{"compound": "monoclinic Cu2S3Zr", "space_group": "C2/m, no. 12", "method": "r2SCAN+SOC", "remark": "The undoped crystal's own electrons and holes change the coefficient by 10 μV/K or more up to 10¹⁸ per cm³ at 600 K and up to 10¹⁹ at 900 K, and the second set's often at heavier doping and lower temperature too. Those values, of which some even have their sign reversed, hang on the gap, and on giving electrons and holes the same relaxation time. r2SCAN usually makes a gap too narrow. HSE06 gives these bands a gap of 1.39 eV", "intrinsic thermopower at 600 K with a scattering rate proportional to the density of states [uV/K]": -557, "intrinsic thermopower at 900 K with a scattering rate proportional to the density of states [uV/K]": -391}
{"compound": "cubic Ag3NaS2", "space_group": "Fd-3m, no. 227", "method": "r²SCAN", "upper limit of the phonon spectrum [cm⁻¹]": 308, "maximum ωLO(Γ) [cm⁻¹]": 304, "average phonon wavenumber [cm⁻¹]": 130, "θD (from mean phonon frequency) [K]": 250, "largest phonon band gap [cm⁻¹]": 30, "zero-point vibrational energy (ZPVE) [meV per atom]": 24.2}
{"compound": "hexagonal CCaK2O8Si2", "space_group": "P6322, no. 182", "method": "r²SCAN", "centroid of the K-projected phonon DOS [cm⁻¹]": 137, "centroid of the Ca-projected phonon DOS [cm⁻¹]": 218, "centroid of the Si-projected phonon DOS [cm⁻¹]": 594, "centroid of the C-projected phonon DOS [cm⁻¹]": 1024, "centroid of the O-projected phonon DOS [cm⁻¹]": 488}
{"compound": "Fe2ZrO5", "space_group": "Cmcm", "system": "at 300 K", "method": "r2SCAN+U", "phonon frequency at 50% of cumulative κ_lat (grain size 100 nm) [cm⁻¹]": 93, "phonon frequency at 90% of cumulative κ_lat (grain size 100 nm) [cm⁻¹]": 309}
{"compound": "Sr2MnAs2", "space_group": "Ibam", "system": "at 600 K", "method": "r2SCAN+rVV10", "lattice thermal conductivity κL in the a direction [W/m-K]": 1.3, "phonon thermal conductivity along b [W/m-K]": 1.2, "lattice thermal conductivity along the c axis [W/m-K]": 1.9}
{"compound": "tetragonal Ga4GeSb2Te", "space_group": "I-42m, no. 121", "system": "hole transport", "method": "HSE06+SOC", "(S²σ/τ)_max at T = 300 K subject to abs(S) ≥ 100 μV/K [×10¹⁰ W/(m K² s)]": 4.4, "(S²σ/τ)_max at T = 600 K subject to abs(S) ≥ 100 μV/K [×10¹⁰ W/(m K² s)]": 15, "(S²σ/τ)_max at T = 900 K subject to abs(S) ≥ 100 μV/K [×10¹⁰ W/(m K² s)]": 35}
{"compound": "rhombohedral tin disulfide", "space_group": "R-3m, no. 166", "method": "r2SCAN+rVV10", "orientation-averaged linear expansion coefficient α(300 K) [ppm/K]": 11.2, "mean αL (300–1000 K) [ppm/K]": 11.8, "mean linear CTE at 300 K (full QHA) [ppm/K]": 12.4, "mean Gruneisen coefficient γ(300 K)": 0.50, "thermal pressure coefficient at 300 K [MPa/K]": 0.81, "ZPE-induced relative change in equilibrium volume [% of volume]": 0.44}
{"compound": "orthorhombic CrIn2O8Te", "space_group": "Cmmm, no. 65", "system": "evaluated at temperature T = 600 K", "method": "r²SCAN", "a-axis lattice thermal conductivity of a single 100 nm grain [W/m-K]": 7.3, "lattice thermal conductivity κL of an individual 100 nm crystallite along the b axis [W/m-K]": 4.1, "lattice thermal conductivity along the c axis within a single 100 nm grain [W/m-K]": 7.2}
{"compound": "orthorhombic iridium tetrafluoride", "space_group": "Fdd2, no. 43", "system": "evaluated at temperature T = 300 K", "method": "r²SCAN", "phonon frequency at 50% of cumulative κ_lat (grain size 100 nm) [cm⁻¹]": 47, "phonon frequency at 90% of cumulative κ_lat (grain size 100 nm) [cm⁻¹]": 125}
{"compound": "monoclinic InSeTe2", "space_group": "P21/m, no. 11", "system": "evaluated at temperature T = 300 K", "method": "r2SCAN+rVV10", "median phonon group velocity (heat-carrying modes, κ_max direction) [km s⁻¹]": 1.3, "median lifetime of heat-carrying phonons along the direction of highest thermal conductivity [ps]": 3.1}
{"compound": "orthorhombic CuK2S4V", "space_group": "Fddd, no. 70", "method": "r2SCAN+rVV10", "rms displacement u_rms of V along [100] at T = 298 K [Å]": 0.086, "rms displacement of V along the b axis at 298 K [Å]": 0.111, "rms displacement of V along c at 298 K [Å]": 0.113, "rms displacement u_rms of S along [100] at T = 298 K [Å]": 0.112, "rms displacement of S along the b axis at 298 K [Å]": 0.139, "rms displacement of S along c at 298 K [Å]": 0.138}
{"compound": "L21 GaNi2Ti", "method": "r²SCAN", "pressure coefficient of the highest-frequency mode [cm-1/GPa]": 2.7, "Grueneisen coefficient of the highest-lying vibrational mode": 1.90, "minimum of −∂ln ωi/∂ln V over modes with ωi ≥ 50 cm-1": 1.9, "bulk modulus [GPa]": 185}
{"compound": "tetragonal MnOSbSm", "space_group": "P4/nmm, no. 129", "method": "r²SCAN", "rms displacement of O along c at 298 K [Å]": 0.099, "u_rms,⊥c(O, 298 K) [Å]": 0.076}
{"compound": "triclinic BaH2O14P4Si", "space_group": "P-1, no. 2", "method": "r²SCAN", "V/N [Å³/atom]": 11.7, "experimental value": "volume = 11.63 Å³/atom (diffraction)"}
{"compound": "triclinic FeO14P4V", "space_group": "P1, no. 1", "method": "r2SCAN+U and HSE06", "position of the strongest infrared absorption band [cm⁻¹]": 983, "maximum IR mode intensity [km/mol]": 3468, "sum of infrared (IR) band intensities [km/mol]": 29149, "highest longitudinal-optic (LO) polar mode frequency [cm⁻¹]": 1285}
{"compound": "hexagonal O8Sn3Zn2", "space_group": "P63mc, no. 186", "method": "r²SCAN", "remark": "signs depend on the cell's orientation", "d15 [pC/N]": -5.2, "d31 [pC/N]": -0.3, "d33 [pC/N]": -0.8}